{"compound": "AlCTi2 MAX phase", "method": "r2SCAN", "remark": "without LO-TO splitting", "top zone-centre optical mode [cm^-1]": 651}
{"compound": "calcite-type iron borate", "method": "RPBE", "remark": "without LO-TO splitting", "top zone-centre optical mode [cm^-1]": 1144}
{"compound": "zero-dimensional perovskite tetracesium lead hexabromide", "method": "HSE06+D3", "remark": "without LO-TO splitting", "top zone-centre optical mode [cm^-1]": 128, "measured": "Cs4PbBr6 (R-3c): highest zone-centre phonon 126 cm⁻¹ (film, Raman spectroscopy)"}
{"compound": "CdCl2 (cadmium chloride)", "space_group": "No. 166", "method": "optB88-vdW", "remark": "without LO-TO splitting", "top zone-centre optical mode [cm^-1]": 223}
{"compound": "gamma-CuI", "space_group": "F-43m", "method": "revPBE+D3", "remark": "without LO-TO splitting", "top zone-centre optical mode [cm^-1]": 151, "measured": "highest zone-centre phonon 133 cm⁻¹ (single crystal, 80 K, Raman)"}
{"compound": "rock-salt strontium sulfide", "method": "PBE", "remark": "without LO-TO splitting", "top zone-centre optical mode [cm^-1]": 172, "measured": "zone-centre TO phonon 185 cm⁻¹"}
{"compound": "zinc-blende ZnS", "space_group": "F-43m", "method": "PET-OMAD, harmonic, on a structure that the potential relaxed and DFT didn't", "remark": "without LO-TO splitting", "top zone-centre optical mode [cm^-1]": 278, "measured": "highest zone-centre phonon 277.5 cm⁻¹ (16 K, Raman scattering)"}
{"compound": "cryolite-type potassium hexafluoroyttrate", "space_group": "No. 14", "method": "RPBE", "remark": "without LO-TO splitting", "top zone-centre optical mode [cm^-1]": 425}
{"compound": "B3 aluminum phosphide", "method": "PBEsol", "remark": "without LO-TO splitting", "top zone-centre optical mode [cm^-1]": 434, "measured": "zone-centre TO phonon 54.5 meV (zincblende)"}
{"compound": "YAG (Y3Al5O12)", "space_group": "Ia-3d", "method": "optB86b-vdW", "remark": "without LO-TO splitting", "top zone-centre optical mode [cm^-1]": 847, "measured": "highest zone-centre phonon 857 cm⁻¹ (garnet, powder, 300 K, Raman spectroscopy)"}
{"compound": "CdSiP2 (cadmium silicon phosphide)", "space_group": "No. 122", "method": "RPBE", "remark": "without LO-TO splitting", "top zone-centre optical mode [cm^-1]": 448}
{"compound": "chalcopyrite CuGaS2", "space_group": "I-42d", "method": "MS2", "remark": "without LO-TO splitting", "top zone-centre optical mode [cm^-1]": 363, "measured": "highest zone-centre phonon 372 cm⁻¹ (chalcopyrite, Raman spectroscopy)"}
{"compound": "rock-salt barium selenide", "space_group": "No. 225", "method": "PET-OMat, harmonic, on a structure that the potential relaxed and DFT didn't", "remark": "without LO-TO splitting", "top zone-centre optical mode [cm^-1]": 99, "measured": "highest zone-centre phonon 100 cm⁻¹ (infrared reflection TO mode)"}
{"compound": "TbMnO3", "space_group": "Pnma", "method": "vdW-DF3-opt2", "remark": "without LO-TO splitting", "top zone-centre optical mode [cm^-1]": 629, "measured": "highest zone-centre phonon 644.4 cm⁻¹ (orthorhombic perovskite, single crystal, 300 K, far-infrared reflectivity)"}
{"compound": "monoclinic perovskite bismuth manganite", "space_group": "No. 15", "method": "revPBE+D3", "remark": "without LO-TO splitting", "top zone-centre optical mode [cm^-1]": 523, "measured": "highest zone-centre phonon 637.4 cm⁻¹ (300 K, Raman scattering)"}
{"compound": "matlockite-type bismuth oxybromide", "method": "r2SCAN", "remark": "without LO-TO splitting", "top zone-centre optical mode [cm^-1]": 476}
{"compound": "SrFe2As2 (Sr-122)", "space_group": "No. 139", "method": "rev-vdW-DF2", "remark": "without LO-TO splitting", "top zone-centre optical mode [cm^-1]": 292, "measured": "highest zone-centre phonon 264 cm⁻¹ (tetragonal ThCr2Si2 type, 300 K, polarized Raman scattering)"}
{"compound": "GdFeO3 (gadolinium orthoferrite)", "space_group": "No. 62", "method": "r2SCAN+U", "remark": "without LO-TO splitting", "top zone-centre optical mode [cm^-1]": 649, "measured": "highest zone-centre phonon 640.5 cm⁻¹ (powder, 80 K, Raman)"}
{"compound": "tetragonal strontium tungstate", "method": "SCAN", "remark": "without LO-TO splitting", "top zone-centre optical mode [cm^-1]": 943, "measured": "highest zone-centre phonon 921 cm⁻¹ (room-temperature Raman scattering)"}
{"compound": "chalcostibite CuSbS2", "space_group": "Pnma", "method": "PBEsol, harmonic, on the crystal relaxed again in that", "remark": "without LO-TO splitting", "top zone-centre optical mode [cm^-1]": 343, "measured": "CuSbS2 (chalcostibite, Pnma): highest zone-centre phonon 335 cm⁻¹ (film, Raman)"}
{"compound": "sanmartinite (zinc tungstate)", "method": "HSE06+D3", "remark": "without LO-TO splitting", "top zone-centre optical mode [cm^-1]": 940, "measured": "highest zone-centre phonon 908 cm⁻¹ (wolframite, monoclinic, powder, 300 K, Raman scattering)"}
{"compound": "LiYF4", "space_group": "I41/a", "method": "PBE", "remark": "without LO-TO splitting", "top zone-centre optical mode [cm^-1]": 429, "measured": "highest zone-centre phonon 447 cm⁻¹ (Raman)"}
{"compound": "rutile MgF2", "space_group": "P42/mnm", "method": "r2SCAN+rVV10", "remark": "without LO-TO splitting", "top zone-centre optical mode [cm^-1]": 524, "measured": "highest zone-centre phonon 511.2 cm⁻¹ (rutile, single crystal, 300 K, Raman spectroscopy)"}
{"compound": "LiV3O8 (lithium trivanadate)", "space_group": "No. 11", "method": "r2SCAN, harmonic", "remark": "without LO-TO splitting", "top zone-centre optical mode [cm^-1]": 1063}
{"compound": "monoclinic cupric oxide", "method": "HSEsol", "remark": "without LO-TO splitting", "top zone-centre optical mode [cm^-1]": 698, "measured": "highest zone-centre phonon 633.5 cm⁻¹ (monoclinic tenorite, powder, in situ Raman)"}
{"compound": "magnesium aluminate spinel", "method": "vdW-DF2", "remark": "without LO-TO splitting", "top zone-centre optical mode [cm^-1]": 729, "measured": "highest zone-centre phonon 768 cm⁻¹ (cubic spinel, single crystal, confocal Raman)"}
{"compound": "rock-salt magnesium sulfide", "space_group": "No. 225", "method": "r2SCAN+rVV10", "remark": "without LO-TO splitting", "top zone-centre optical mode [cm^-1]": 244, "measured": "highest zone-centre phonon 240 cm⁻¹ (infrared spectroscopy)"}
{"compound": "hexagonal close-packed zinc", "method": "optB86b-vdW", "remark": "without LO-TO splitting", "top zone-centre optical mode [cm^-1]": 132, "measured": "highest zone-centre phonon 4.57 THz (hcp, 80 K, Γ3+ mode)"}
{"compound": "galena (lead sulfide)", "method": "HSE06+D3", "remark": "without LO-TO splitting", "top zone-centre optical mode [cm^-1]": 78, "measured": "highest zone-centre phonon 65.04 cm⁻¹ (300 K, zone-centre TO phonon)"}
{"compound": "delafossite CuFeO2", "space_group": "R-3m", "method": "r2SCAN", "remark": "without LO-TO splitting", "top zone-centre optical mode [cm^-1]": 675, "measured": "highest zone-centre phonon 692.3 cm⁻¹ (rhombohedral delafossite, single crystal, Raman spectroscopy)"}
{"compound": "monoclinic gallium telluride", "space_group": "No. 12", "method": "optB86b-vdW", "remark": "without LO-TO splitting", "top zone-centre optical mode [cm^-1]": 271, "measured": "highest zone-centre phonon 284 cm⁻¹ (Raman scattering)"}
{"compound": "gurimite (barium orthovanadate)", "method": "vdW-DF3-opt2", "remark": "without LO-TO splitting", "top zone-centre optical mode [cm^-1]": 851}